1. sodium perchlorate (space group I4_1/a), non-spin-polarized: DFT (r2SCAN) volume per atom 12.4 A^3/atom; vs measured: NaClO4 (Cmcm): volume 13.58 Å³/atom (diffraction)
2. WMnSr2O6 (space group P2_1/c): r²SCAN+U+rVV10 volume per atom 12.8 A^3/atom; vs measured: volume 12.92 Å³/atom (diffraction)
3. PdICl (space group Pc): r²SCAN+rVV10 volume per atom 26.8 A^3/atom
4. Ni3Pd3BAs2 (space group P-62m): DFT (r2SCAN) volume per atom 12.6 A^3/atom
5. Cu2GeN2 (space group I-42d): HSEsol volume per atom 10.3 A^3/atom
6. Mn4BaAs3 (space group P4/mmm): DFT (r2SCAN) volume per atom 21.1 A^3/atom
7. OsNaK2O6 (space group Imm2): DFT (r2SCAN) volume per atom 14.5 A^3/atom
8. IrNiF6 (space group R-3): r²SCAN+U volume per atom 12.1 A^3/atom
9. Pr2O6 (space group R-3c): DFT (r2SCAN) volume per atom 13.4 A^3/atom
10. FeCs4Te2I2 (space group Immm): r²SCAN+rVV10 volume per atom 45.1 A^3/atom
11. GdRh2GeSi (space group I4mm): DFT (r2SCAN) volume per atom 17.0 A^3/atom
12. CoMnCr2P2 (space group Pmc2_1): DFT (r2SCAN) volume per atom 11.6 A^3/atom
13. RhCo2Mn2Sb (space group P-3m1): DFT (r2SCAN) volume per atom 13.6 A^3/atom
14. FeCoCsO4 (space group P312): DFT (r2SCAN) volume per atom 18.1 A^3/atom
15. RuCoAs4 (space group P2/m): DFT (r2SCAN) volume per atom 16.1 A^3/atom
16. ZrRu2Si (space group Fm-3m): r²SCAN+rVV10 volume per atom 14.6 A^3/atom
17. AgUF6 (space group P42/m): DFT (r2SCAN) volume per atom 14.6 A^3/atom
18. hollandite TiO2 (space group I4/m): r²SCANh volume per atom 12.7 A^3/atom; vs measured: TiO2 (P42/mnm): volume 10.41 Å³/atom (diffraction)
19. Ca2PdN2 (space group Immm): HSEsol volume per atom 14.7 A^3/atom
20. NaKC2 (space group Pnma): DFT (r2SCAN) volume per atom 19.1 A^3/atom
21. WSnCu6S8 (space group P-4m2): DFT (r2SCAN) volume per atom 18.7 A^3/atom
22. AuCuK2Cl6 (space group P2_1): r²SCAN+rVV10 volume per atom 24.6 A^3/atom
23. Ti3Pd3SiP2 (space group P-62m): DFT (r2SCAN) volume per atom 14.4 A^3/atom
24. NaMnH3 (space group Pm-3m): DFT (r2SCAN) volume per atom 9.7 A^3/atom